DFT results

MgLu₂RhO₆ [R3̄] by DFT (r2SCAN) → volume 11.5 Å³/atom
K₂CoF₂Br₂ [C2/m] by DFT (r2SCAN) (remark: without LO-TO splitting) → ω_max(Γ) 476 cm^-1
TaZr₂Se₆ [P3̄m1] by rVV10 → volume 24.9 Å³/atom
In₂AlN₃ [P3m1], pressure: 5 GPa by DFT-PBEsol (remark: without LO-TO splitting) → ω_max(Γ) 763 cm^-1
Hg₅S₃SeTe [Imm2] by DFT (r2SCAN) → theoretical density 7.608 g cm⁻³, nearest-neighbor distance averaged over all atoms 2.618 Å, unit cell dimension a 4.339 Å, lattice constant b 4.339 Å, c lattice constant 30.27 Å, mean distance between the mercury site and the 4 closest atoms 2.648 Å
CoNi₂ [I4/mmm], -0.5% isotropic strain within the (001) plane by mBEEF → volume 10.4 Å³/atom
Pd₆AgAu₃Sn₂ [Cm] by PBEsol+DMFT → largest local d moment surviving at long times in the paramagnet 0.019 μB, largest instantaneous d-shell moment m_inst 0.654 μB, quasiparticle mass enhancement 1/Z 1.019
Rh₂NiZn₄ [I4/mmm] by optB86b-vdW → average DOS within approximately ±0.2 eV of the Fermi level 0.195 states/eV per atom
β-strontium cyanamide by BEEF-vdW → volume 17.8 Å³/atom [lab value: volume = 17.12 Å³/atom (293 K, diffraction)]
orthorhombic potassium niobate, under +1.12% shear between [001] and [100] by DFT (r2SCAN) → ΔE vs. the undeformed cell 0.343 meV/atom, tangential stress 0.873 GPa
Sn2TaSe4Te2 [C2/m] by hybrid DFT (HSE06) (remark: doubtful: it includes the strain energy of another functional's geometry) → enthalpy of formation -0.39 eV/atom
Zr₄CuGa [I422] by SCAN → calculated energy band gap 0.00 eV
InPb [P4/mmm], at the lattice parameters of InSn by HISS → calculated energy band gap 0.00 eV [lab value: unstrained InPb (phase not stated): band gap = 0 eV (a metal, no gap)]
KTlPb2Br6 [R3] by MACE-MPA-0 (machine-learned potential) → bulk modulus B 18 GPa
Hf₂N₂Te [P6₃/mmc] by DFT (r2SCAN) → enthalpy of formation -1.63 eV/atom
Mg2PdNi [P4/mmm] by DFT-PBEsol → average DOS within approximately ±0.2 eV of the Fermi level 0.348 states/eV per atom
In₆N₃PAs₂ [P31m] by BLYP → average DOS within approximately ±0.4 eV of the Fermi level 0.145 states/eV per atom
BeCdSi₂As₄ [I4̄], ε_[001] = -0.75%, uniaxial by hybrid DFT (HSE06) → volume 21.3 Å³/atom
AgCu2AsTe4 [I-42m], -1.6% biaxial strain in the (001) plane by MS0 → average DOS within approximately ±0.2 eV of the Fermi level 0.239 states/eV per atom
FePdNi [I4mm] by DFT (r2SCAN) (remark: without LO-TO splitting) → ω_max(Γ) 273 cm^-1
CsSrH₂F [P4/mmm], at the lattice parameters of CsCaH₂F by DFT (LDA) → relative permittivity ε_r (electronic contribution, averaged over directions) 3.341, static refractive index n(0) averaged over directions 1.828, n_e − n_o -0.002
Y₃Si₂ [P4/mbm] by r2SCAN+SOC → enthalpy of formation -0.80 eV/atom
CaMnF6 [R-3] by SevenNet-l3i5 (machine-learned potential) (remark: without LO-TO splitting) → ω_max(Γ) 594 cm^-1
CuGaTeS [Cc] by hybrid DFT (HSE06) → calculated energy band gap 1.64 eV